A sheet of BiSbSeTe2 in R3m (1 monolayer) was studied in r²SCAN+rVV10 (remark: doubtful), where its electron affinity equals 4.66 eV.
A sheet of ordered In0.5Ga0.5Se in P-3m1 (2 monolayers) was studied in PBEsol+D3(BJ), where its electron affinity equals 4.49 eV.
chalcopyrite CuInTe2 (110) (8.7 Å slab) was studied in DFT-LDA, where its electron affinity equals 4.09 eV.
Within DFT (PBEsol), BaSeS (010) in Cc (9.6 Å slab) is found to have an electron affinity of 3.01 eV.
Within DFT (PBEsol), a (110)-oriented surface of diamond (C) (7.5 Å layer with hydrogen surface passivation) is found to have an electron affinity of 1.01 eV.
CsBrF6 (11-20) in R-3 (8.0 Å slab) was studied in DFT (PBE), where its electron affinity equals 4.36 eV.
Within DFT (PBEsol), the (010) surface of LiInF4 in Pbcn (5.9 Å film) is found to have an electron affinity of 4.58 eV.
Within DFT (PBEsol), a sheet of ordered GeS0.5Se0.5 is found to have an electron affinity of 3.38 eV.
Within DFT (PBEsol), ordered In0.75Ga0.25Te (100) in I-42m (12.4 Å slab) is found to have an electron affinity of 4.62 eV.
Y2ScGaN4 (11-20) in R3m (6.6 Å slab) was studied in r2SCAN meta-GGA, where its electron affinity equals 1.84 eV.
Within r2SCAN meta-GGA, GaN (10-10) (5.5 Å slab) is found to have an electron affinity of 3.66 eV. Experiment gives it an electron affinity of 4.06 eV ((10-10) face, scanning tunnelling spectroscopy in vacuum).
Within DFT-LDA, a (001)-oriented surface of galena (PbS) (14.7 Å slab) is found to have an electron affinity of 3.72 eV. In experiments on PbS (Fm-3m), the electron affinity is 4.6 eV (300 K).